First-principles data

Measurements on unstrained Ir (Fm-3m) find a volume of 14.15 Å³/atom (diffraction). When face-centered cubic iridium (ε_biax = +3% in the (001) plane) is calculated with GFN1-xTB (tight binding), the volume per atom is 15.8 A^3/atom.